Al3Mg9Sr in C2/m, No. 12
functional: DFT-r2SCAN
volume-normalized absorption cross section of a small nanosphere in water (400–700 nm): 8.7 μm²/μm³
volume-normalized absorption cross section of a small nanosphere in water (700–1350 nm): 2.2 μm²/μm³

Ru4NiY5 in P4/mmm, No. 123
functional: DFT-r2SCAN
mean Bader atomic volume of yttrium: 14.6 Å3
mean Bader atomic volume of nickel: 21.8 Å3
mean Bader atomic volume of ruthenium: 24.9 Å3

FeCr2V in F-43m, No. 216
functional: DFT-r2SCAN
m(V): -1.54 μ_B
m(Fe): 2.86 μ_B

LaAl4 in Imma
functional: DFT-r2SCAN
imaginary dielectric function ε2 (interband only) at 0.5 eV: 80
imaginary dielectric function ε2 (interband only) at 0.75 eV: 63
imaginary dielectric function ε2 (interband only) at 1 eV: 49
imaginary dielectric function ε2 (interband only) at 1.25 eV: 50
imaginary dielectric function ε2 (interband only) at 1.5 eV: 45
imaginary dielectric function ε2 (interband only) at 2 eV: 34

Ho3NdNa4Te8 in R-3m, No. 166
functional: r2SCAN+rVV10 shifted to the HSE06 gap
zero-frequency electronic refractive index: 2.63
high-frequency dielectric constant: 6.93
index of refraction at 589 nm: 2.99
static electronic birefringence: 0.179
birefringence Δn at 589 nm: 0.332
direct absorption edge (α = 1 μm⁻¹): 2.78 eV

RuY3Si2 in Pnma, No. 62
functional: DFT-r2SCAN
DOS at EF: 0.51 per eV per atom

Cs2Cu2P6O18·8H2O in P-1, No. 2
functional: DFT-r2SCAN
CBM effective mass: 11.00 m0

Fe5WTi2B2 in P4/mbm, No. 127
functional: DFT-r2SCAN
Ti 3d PDOS at EF (states/eV/Ti atom): 0.11
W 5d PDOS at EF (states/eV/W atom): 0.050
Fe 3d PDOS at EF (states/eV/Fe atom): 0.081
B 2p PDOS at EF (states/eV/B atom): 0.013

PdNiYGe2 in I-4m2, No. 119
functional: DFT-r2SCAN
Ge 4s PDOS per atom integrated over occupied states: 1.4
Ge 4s-band center vs. EF (occupied states): -9.40 eV
Ge 4p PDOS per atom integrated over occupied states: 3.0
Ge 4p-band center vs. EF (occupied states): -3.59 eV

ScRuRhSi in F-43m
functional: DFT-r2SCAN
Sc 3d PDOS per atom integrated over occupied states: 1.9
Sc 3d-band center vs. EF (occupied states): -3.27 eV
Ru 4d PDOS per atom integrated over occupied states: 7.5
Ru 4d-band center vs. EF (occupied states): -2.86 eV
Rh 4d PDOS per atom integrated over occupied states: 8.3
Rh 4d-band center vs. EF (occupied states): -3.65 eV

HgMg2Te3 in Cc, No. 9
functional: r2SCAN+rVV10
CBM effective mass: 0.18 m0

PdSeS in P212121
functional: r2SCAN+rVV10
m*e (∥ layers): 0.37 m0
density-of-states mass of conduction electrons: 1.2 m0
effective density of states in the conduction band at 300 K: 3.3e+19 cm^-3
gap to the next-higher conduction band: 0.00 eV
effective hole mass: 0.66 m0
in-plane hole effective mass: 1.9 m0

AlMnFe2 in I4mm, No. 107
functional: DFT-r2SCAN
net magnetic moment μ: 0.00 Bohr magnetons per atom
experimental value: AlMnFe2 (Fm-3m): saturation moment per atom 0.395 μB (magnetization)

MnZn4O5 in P3m1, No. 156
functional: r2SCAN+U
Zn 3d PDOS per atom integrated over occupied states: 9.9
occupied Zn 3d band center relative to the valence band maximum: -5.42 eV
Mn 3d PDOS per atom integrated over occupied states: 5.2
occupied Mn 3d band center relative to the valence band maximum: -2.44 eV
O 2p PDOS per atom integrated over occupied states: 5.4
occupied O 2p band center relative to the valence band maximum: -3.89 eV

YAsOSe2 in P4/nmm, No. 129
functional: r2SCAN+rVV10
electron eff. mass (ab plane): 0.077 m0
electron effective mass along [001]: 14 m0

V3C2As in P6_3/mmc, No. 194
functional: DFT-r2SCAN
enthalpy of formation: -0.56 eV/atom

IrRh5Ta6 in Immm, No. 71
functional: DFT-r2SCAN
ρλ figure of merit along the worst transport axis: 8.39 ×10⁻¹⁶ Ω m²

Fe2AlGe in P4/mmm
functional: DFT-r2SCAN
stiffness coefficient c11: 188 GPa
stiffness coefficient c12: 68.1 GPa
stiffness coefficient c13: 89.8 GPa
stiffness coefficient c33: 125 GPa
stiffness coefficient c44: 84.6 GPa
stiffness coefficient c66: 56.6 GPa

C8H20Cl4MoO2 in P2_1/c, No. 14
functional: r2SCAN+rVV10
H–C nearest-neighbor distance: 1.08 Å
C–O nearest-neighbor distance: 1.47 Å
Mo–O nearest-neighbor distance: 2.06 Å
Mo–Cl nearest-neighbor distance: 2.37 Å

C13H13ClN2O in P-1, No. 2
functional: r2SCAN+rVV10
main component Vzz of the EFG tensor at O: -13.9 ×10²¹ V/m²
O quadrupolar asymmetry parameter ηQ: 0.79
abs(CQ) for O: 8.57 MHz
highest pure quadrupole resonance frequency of oxygen: 2.35 MHz
main component Vzz of the EFG tensor at Cl: -2.86 ×10²¹ V/m²
Cl quadrupolar asymmetry parameter ηQ: 0.52

YNiSb in P63/mmc
functional: DFT-r2SCAN
Sb 5p PDOS per atom integrated over occupied states: 3.9
Sb 5p-band center vs. EF (occupied states): -3.59 eV

Ti2ZnMgO6 in R3, No. 146
functional: DFT-r2SCAN
density-of-states mass of conduction electrons: 14 m0
effective density of states in the conduction band at 300 K: 1.3e+21 cm^-3
gap to the next-higher conduction band: 0.07 eV
effective hole mass: 2.9 m0
mh* (DOS): 6.7 m0
effective density of states for holes at T = 300 K: 4.3e+20 cm^-3

Rh2Pt3Cu3 in Immm
functional: DFT-r2SCAN
net magnetic moment μ: 0.00 Bohr magnetons per atom

CeRuAl in Pnma
functional: DFT-r2SCAN
imaginary dielectric function ε2 (interband only) at 3 eV: 22
imaginary dielectric function ε2 (interband only) at 5 eV: 8.0

MgLa3 in P4/mmm, No. 123
functional: DFT-r2SCAN
incompressibility: 27 GPa

CdCoKH6 in P312, No. 149
functional: DFT-r2SCAN
energy above the ground-state hull: 6 meV atom⁻¹
cohesive energy per atom: 2.42 eV/atom
ρ: 3.34 g/cm³

PaCe2Cs2Se6 in C2/m, No. 12
functional: r2SCAN+rVV10
Bader partial charge averaged over Cs sites: 0.80 e
Bader partial charge averaged over Ce sites: 1.81 e
Bader partial charge averaged over Pa sites: 2.12 e
Bader partial charge averaged over Se sites: -1.23 e

Na3Y(CO3)3 in Ama2
functional: DFT-r2SCAN
Bader partial charge averaged over Na sites: 0.90 e
Bader partial charge averaged over Y sites: 2.32 e
Bader partial charge averaged over C sites: 2.36 e
Bader partial charge averaged over O sites: -1.34 e

Ga2CoSm in Cmmm, No. 65
functional: DFT-r2SCAN
Ga 4p PDOS per atom integrated over occupied states: 2.3
Ga 4p-band center vs. EF (occupied states): -2.63 eV

BiAgPd2 in P4/mmm, No. 123
functional: DFT-r2SCAN
unscreened plasma energy of the conduction electrons: 5.07 eV
lowest unscreened intraband plasma energy over electric-field directions: 4.94 eV
plasmonic quality factor −ε1/ε2 at 633 nm: 0.21
solar absorptivity of the opaque material: 36 %
T_vis of a 10 nm film: 21 %
width of the photon-energy range with hyperbolic dispersion: 0.00 eV

CsHg2PuCl8 in P-1
functional: r2SCAN+rVV10
CBM effective mass: 6.00 m0

CmB3O6 in C2/c, No. 15
functional: DFT-r2SCAN
maximum sphere-projected spin moment: 6.46 μ_B